Calculated properties

| Crystal | Space group | System | Functional | Remark | Result | expt. |
|---|---|---|---|---|---|---|
| rocksalt cadmium telluride | #225 | - | rMS-RPBEl | - | V/N 28 Å^3/atom | CdTe (F-43m): volume 34.01 Å³/atom (diffraction) |
| Pd$_2$PtZn$_2$O$_8$ | #12 | - | PBEsol | - | E$_f$ -0.8 eV/atom | - |
| BaNa$_2$SiS$_3$Se | #1 | - | WC | doubtful: it includes the strain energy of another functional's geometry | E$_f$ -1.3 eV/atom | - |
| W$_2$MnPtNi$_2$ | #99 | - | r²SCAN | not the ground state | V/N 14 Å^3/atom | - |
| TaW4Cr4 | I4/mmm | +1% biaxial strain in the (001) plane | r²SCAN | - | DOS within ~0.2 eV of E$_F$ 0.495 states/eV per atom; strain energy per atom 4.464 meV atom⁻¹; mean in-plane normal stress in the tension-positive convention 5.056 GPa | - |
| Mg$_2$Zn$_3$S$_2$Se$_3$ | #44 | (010) plane strained biaxially by +2%, remaining dimensions unchanged | HSE06 | - | theoretical E$_{gap}$ 2.7 eV | - |
| CoPt3Ni4 | Imm2 | +1% biaxial strain in the (100) plane | HSE06 | - | net magnetization 0.9 μB per atom | - |
| Pt$_3$SSe$_3$Te$_2$ | #8 | - | rMS-RPBEl | - | DOS within ~0.2 eV of E$_F$ 0.287 states/eV per atom | - |
| MnTe$_2$ (manganese ditelluride) | #58 | - | PBEsol+SOC | - | net magnetization 0.0 μB per atom | - |
| TaNb$_2$Ni$_2$Al$_7$ | #8 | -3% axial strain in the [010] direction | PET-OMat-S (machine-learned potential) | - | V/N 15 Å^3/atom | - |
| Zr4MoN3 | P63/mmc | - | MACE-MPA-0 (machine-learned potential) | without LO-TO splitting | highest Γ-point phonon frequency 452 1/cm | - |
| Y4GeBiSe2 | Imma | -3% biaxial strain in the (001) plane | r²SCAN | - | theoretical E$_{gap}$ 0.0 eV | - |
| C$_{15}$H$_{15}$N$_3$O$_2$ | #2 | - | HISS | - | theoretical E$_{gap}$ 2.2 eV | - |
| C$_{10}$H$_{10}$Br$_4$N$_2$Zn | #14 | - | r2SCAN+D3(BJ) | - | electron band mass 4.33 m0 | - |
| rocksalt mercury selenide | - | - | sX-LDA | - | theoretical E$_{gap}$ 0.0 eV | HgSe (F-43m): band gap 0.0 eV (zero-gap material) |
| PtN$_2$O$_2$ | #166 | - | revTPSS | - | electron band mass 2.81 m0 | - |
| PbGe$_8$Si$_3$ | #156 | - | MACE-MPA-0 (machine-learned potential) | - | E$_f$ 0.1 eV/atom | - |
| SrCa$_2$Cr$_3$Ni$_3$P$_6$ | #22 | P = 3 GPa | mTASK | - | DOS within ~0.4 eV of E$_F$ 0.506 states/eV per atom | - |
| BaMgAg2Al | I-4m2 | -1% uniaxial strain along [110] | MACE-MPA-0 (machine-learned potential) | - | strain energy per atom 0.242 meV atom⁻¹; uniaxial stress (+ tensile, − compressive) -0.308 GPa | - |
| KBaHgBi | #216 | - | TPSS | - | electron band mass 0.18 m0 | - |
| Lu$_2$Co$_3$NiSi$_4$ | #72 | ordered Ibam structure with 25% unlike-atom pairs | PBEsol | - | V/N 14 Å^3/atom | - |
| C$_4$H$_{12}$Br$_4$CuN$_2$ | #15 | P = 12 GPa | HSE06+D3 | - | unit-cell edge length a 9.502 Å; lattice parameter b 6.207 Å; c-axis length 14.87 Å; theoretical density 3.851 g/cm³; mean distance to the closest neighbouring atom 1.332 Å; minimum first-shell distance around N 1.028 Å | - |
| Au2Cu2O3 | I41/amd | - | PBEsol | doubtful | DOS within ~0.4 eV of E$_F$ 0.462 states/eV per atom; maximum atom-resolved spin moment 0.179 μ_B | - |
| TiMoNiGa$_5$ | #25 | - | r²SCAN | - | DOS within ~0.2 eV of E$_F$ 0.617 states/eV per atom | - |